{"formula": "AgCuI2", "sg": "I-42d", "case": "(112) surface", "xc": "r2SCAN+rVV10", "surface energy [J/m²]": 0.24}
{"formula": "tetragonal InSc", "sg": "P4/mmm, no. 123", "xc": "DFT (r2SCAN)", "remark": "the magnetic order is undecided", "net magnetic moment [μB per atom]": 0.00}
{"formula": "tetragonal BeHgTe2", "sg": "I-42d, no. 122", "xc": "the RPA on formation and cohesion (on r2SCAN's orbitals)", "formation energy by the RPA [eV per atom]": -0.35, "cohesive energy by the RPA [eV per atom]": 2.35}
{"formula": "Fe6GeB2", "sg": "C2/m", "xc": "DFT (r2SCAN)", "bulk modulus [GPa]": 180}
{"formula": "ZnAl2GeN4", "sg": "Pmn21", "xc": "DFT (r2SCAN)", "volume [Å³ per atom]": 10.9}
{"formula": "FeCo14Ga", "sg": "Cmmm", "xc": "r2SCAN+DMFT at 600 K with a fixed double counting", "magnetic ions' share of the states at the poorer edge of the gap by DMFT, taken as 0 if there is no gap or a wide band sets it [%]": 0.00, "mean lasting moment of the Fe atoms by DMFT [μB]": 2.39}
{"formula": "Ti3Re2Ga", "sg": "P4/mmm", "xc": "DFT (r2SCAN)", "volume [Å³ per atom]": 15.2}
{"formula": "monoclinic Mo4FeSr5O15", "sg": "C2/m, no. 12", "xc": "DFT (r2SCAN)", "bulk modulus [GPa]": 180}
{"formula": "triclinic TaZnO3", "sg": "P-1, no. 2", "xc": "G0W0 with the Bethe-Salpeter equation (from r2SCAN)", "calculated optical gap by G0W0 and the Bethe-Salpeter equation [eV]": 2.87, "energy of the lowest direct exciton by G0W0 and the Bethe-Salpeter equation [eV]": 2.97, "calculated binding energy of the exciton that the optical gap counts [eV]": 0.36}
{"formula": "tetragonal Mo3Si4", "sg": "I4/mmm, no. 139", "xc": "DFT (r2SCAN)", "net magnetic moment [μB per atom]": 0.00}
{"formula": "Ga2GeTe", "sg": "I-42d", "xc": "DFT-PBEsol", "net magnetic moment [μB per atom]": 0.00}
{"formula": "triclinic Li2Cs2GeO4", "sg": "P-1, no. 2", "case": "(100) surface", "xc": "DFT (r2SCAN)", "surface energy [J/m²]": 0.34}
{"formula": "orthorhombic ZnK2Te2", "sg": "Ibam, no. 72", "observed": "band gap = 3.0 eV (powder, optical)", "xc": "hybrid DFT (HSE06)", "calculated least direct gap [eV]": 3.09}
{"formula": "hexagonal Bi2Ti6P", "sg": "P-62m, no. 189", "xc": "DFT (r2SCAN)", "density [g/cm³]": 7.46, "energy above competing phases [meV/atom]": -1, "cohesive energy [eV/atom]": 4.56, "states at Fermi level [per eV per atom]": 0.91}
{"formula": "orthorhombic Co3CaSi2", "sg": "Imma, no. 74", "case": "u: 7.9, double counting: fixed, bands: r2scan, kelvin: 600", "xc": "r2SCAN+DMFT at 600 K with U = 7.9 eV and a fixed double counting", "magnetic ions' share of the states at the poorer edge of the gap by DMFT, taken as 0 if there is no gap or a wide band sets it [%]": 0.00}
{"formula": "tetragonal ruthenium sesquisilicide", "sg": "P-4c2, no. 116", "observed": "band gap = 0.44 eV (high-temperature, thermal gap)", "xc": "hybrid DFT (HSE06)", "calculated band gap [eV]": 0.82}